DFT results

| crystal | space group | system | functional | calculated energy band gap [eV] | measured |
|---|---|---|---|---|---|
| C$_{2}$SiZr | No. 156 | - | LDA | 1.05 | - |
| CsNaF2 | R-3m | - | HSE06@PBE | 7.52 | - |
| NbO$_{5}$V | No. 8 | (001)-plane biaxial strain: -1.2% | HSE06+D3(BJ)-ATM | 3.35 | - |
| Na$_{2}$Se (disodium selenide) | No. 194 | - | PBEsol | 0.88 | - |
| WO$_{2}$ (tungsten(IV) oxide) | No. 160 | - | HSE06@PBE | 1.70 | - |
| AsGaSe$_{2}$Te | No. 8 | - | rev-vdW-DF2 | 0.00 | - |
| CrKLaO$_{3}$ | No. 5 | (001)-plane biaxial strain: +2.4% | PBE+U | 1.39 | - |
| paraelectric LiNbO3 | R-3c | at 3 GPa | PBE | 2.61 | LiNbO3 (R3c) at ambient pressure: band gap 4.0 eV (approximate) |
| Cl$_{3}$K$_{2}$Na | No. 164 | biaxially strained by +1.5% in the (0001) plane, cell otherwise fixed | HSE06@PBE | 6.32 | - |
| Y2NF2Br | P-6m2 | at 1.5 GPa | LDA | 2.45 | - |
| Br$_{12}$PtRb$_{4}$Sn | No. 164 | - | optB86b-vdW | 1.28 | - |
| Ga$_{2}$InP$_{3}$ | No. 119 | under +4.5% shear between [100] and [001] | HSE06@PBE | 1.80 | - |
| TiSiO$_{4}$ (titanium orthosilicate) | No. 65 | under uniaxial strain of +1.5% in the [001] direction | LDA | 1.00 | - |
| CdSe$_{4}$Zn$_{3}$ | No. 215 | - | HSE06@PBE | 2.02 | CdSe4Zn3 (alloy, F-43m): band gap 2.46 eV (film, 15 K, photoluminescence) |
| K2ClBr | C2/m | +6.75% shear strain between [100] and [010] | WC | 4.59 | - |
| WSe2 | - | sheet, +0.5% biaxial strain in its plane | WC | 1.47 | - |